{"formula": "AuSb2Te4", "sg": "#156", "xc": "LDA", "V/N [A^3/atom]": 30.3}
{"formula": "Al4Co5", "sg": "#139", "xc": "PBEsol", "density of states within about 0.2 eV of the Fermi energy [states/eV per atom]": 1.088, "spin polarization P close to the Fermi level [%]": -44.23, "maximum atom-resolved spin moment [μ_B]": 0.647}
{"formula": "Cu3NiTi12", "sg": "#139", "case": "-1% uniaxial strain parallel to [110]", "xc": "HSE06", "V/N [A^3/atom]": 15.6}
{"formula": "Mo2PtS6", "sg": "#12", "case": "P = 6 GPa", "xc": "r2SCAN+rVV10", "density of states within about 0.2 eV of the Fermi energy [states/eV per atom]": 0.277}
{"formula": "CdHg3Te4", "sg": "#121", "case": "-2% isotropic strain within the (100) plane", "xc": "HISS+SOC", "computed E_gap [eV]": 0.33}
{"formula": "Ta2CrGe3C6", "sg": "P3m1", "case": "on the lattice of Ta2TiGe3C6", "xc": "PBEsol+SOC", "computed E_gap [eV]": 0.00}
{"formula": "CMnNb", "sg": "#189", "xc": "PBEsol", "formation energy [eV per atom]": -0.35}
{"formula": "Fe4GaN2Zn", "sg": "#187", "xc": "r2SCAN+rVV10", "V/N [A^3/atom]": 10.6}
{"formula": "MgNZr3", "sg": "#221", "xc": "HSE06", "V/N [A^3/atom]": 18.2}
{"formula": "Cr3Cu", "sg": "#65", "xc": "r2SCAN", "compression modulus [GPa]": 241}
{"formula": "Hf2AlO", "sg": "P63/mmc", "xc": "r2SCAN", "formation energy [eV per atom]": -1.42}
{"formula": "BaSrY2O5", "sg": "P-1", "case": "-0.75% biaxial strain in the (001) plane", "xc": "PET-OMat-S (machine-learned potential)", "V/N [A^3/atom]": 16.9}
{"formula": "ZrSeTe", "sg": "I212121", "xc": "r2SCAN", "onset energy of strong light absorption (abs. coeff. 10/μm) [eV]": 1.936, "power reflection coefficient at 589 nm [%]": 30.08, "n(589 nm)": 3.348, "k at 589 nm": 0.497, "n(193 nm)": 1.532, "k at 193 nm": 1.151}
{"formula": "La3O3Se", "sg": "#148", "xc": "r2SCAN", "computed minimum direct band gap [eV]": 0.493}
{"formula": "O2SYb2", "sg": "#164", "case": "P = 3 GPa", "xc": "HSE06+BSE", "index of refraction at 589 nm (excitons included)": 2.253}
{"formula": "In4ZrTe4", "sg": "P-1", "case": "-1% uniaxial strain along [001]", "xc": "r2SCAN", "V/N [A^3/atom]": 32.6}
{"formula": "TaNb10", "sg": "C2/m", "case": "+0.5% biaxial strain in the (001) plane", "xc": "r2SCAN", "longest Nb–X distance (X = first-shell neighbor) [Å]": 2.896, "relative change in the (001) interplanar spacing [%]": -0.795}
{"formula": "In5N2Sb3", "sg": "#44", "xc": "HSE06", "computed E_gap [eV]": 0.00}
{"formula": "CuMgSTe", "sg": "#123", "case": "P = 1.5 GPa", "xc": "MS-B86bl", "V/N [A^3/atom]": 19.6}
{"formula": "C6H16B2Cl4N2", "sg": "P-1", "case": "+3% biaxial strain in the (001) plane", "xc": "HSE06+D3", "lattice parameter a [Å]": 6.603, "unit-cell edge length b [Å]": 7.148, "unit cell dimension c [Å]": 7.723, "theoretical density [g/cm3]": 1.489, "average nearest-neighbor distance ⟨dNN⟩ [Å]": 1.248, "smallest first-neighbour distance of carbon [Å]": 1.084}
{"formula": "FeO6RuSr2", "sg": "#12", "case": "+1% uniaxial strain parallel to [100]", "xc": "PBEsol", "density of states within about 0.2 eV of the Fermi energy [states/eV per atom]": 0.477, "spin polarization P close to the Fermi level [%]": 28.58, "maximum atom-resolved spin moment [μ_B]": 2.877}
{"formula": "Pb2S3Sn", "sg": "#164", "xc": "PBEsol", "elastic stiffness constant C44 [GPa]": 51.57, "polycrystalline Poisson's ratio ν (Hill average)": 0.265, "polycrystalline P-wave velocity [km s⁻¹]": 3.871, "transverse sound velocity vt of the polycrystalline aggregate [km s⁻¹]": 2.189, "θD from the mean sound velocity [K]": 247.7}
{"formula": "FeCo2Pb", "sg": "Fm-3m", "xc": "vdW-DF2", "net spin moment [Bohr magnetons per atom]": 1.40}
{"formula": "Ba2PbRuS6", "sg": "#123", "xc": "SCAN+rVV10", "net spin moment [Bohr magnetons per atom]": 0.31}
{"formula": "Hf2NbSSe2Te3", "sg": "#8", "xc": "optB86b-vdW", "remark": "doubtful: it includes the strain energy of another functional's geometry", "formation energy [eV per atom]": -0.95}
{"formula": "Hf3TiO8", "sg": "R-3m", "case": "at 16 GPa", "xc": "HSE06", "computed E_gap [eV]": 3.69}
{"formula": "C2Sr", "sg": "#2", "measured": "C2Sr (I4/mmm): highest zone-centre phonon = 1847 cm⁻¹ (powder, Raman)", "xc": "WC", "remark": "without LO-TO splitting", "highest-frequency Γ mode without LO–TO splitting [cm^-1]": 1835}
{"formula": "C2Cl3N", "sg": "P21/c", "case": "at 1.5 GPa", "xc": "r2SCAN+D3(BJ)", "computed minimum direct band gap [eV]": 4.600}
{"formula": "FeB-type BMn", "case": "-0.75% uniaxial strain parallel to [010]", "xc": "r2SCAN", "density of states within about 0.2 eV of the Fermi energy [states/eV per atom]": 0.222, "spin polarization P close to the Fermi level [%]": 1.24, "maximum atom-resolved spin moment [μ_B]": 2.179}
{"formula": "Cu2ZnGa2S5", "sg": "Cm", "case": "on the lattice of Cu2ZnIn2S5", "xc": "r2SCAN", "computed E_gap [eV]": 0.40}
{"formula": "LaCuGe", "sg": "P63/mmc", "xc": "HSE06", "remark": "doubtful: it includes the strain energy of another functional's geometry", "formation energy [eV per atom]": -0.78}
{"formula": "AgAl4Co2Ru", "sg": "#139", "xc": "r2SCAN", "theoretical density [g/cm3]": 7.029, "average nearest-neighbor distance ⟨dNN⟩ [Å]": 2.480, "lattice parameter a [Å]": 4.006, "unit cell dimension c [Å]": 12.80, "average of the 8 shortest interatomic distances from the Ag site [Å]": 2.668}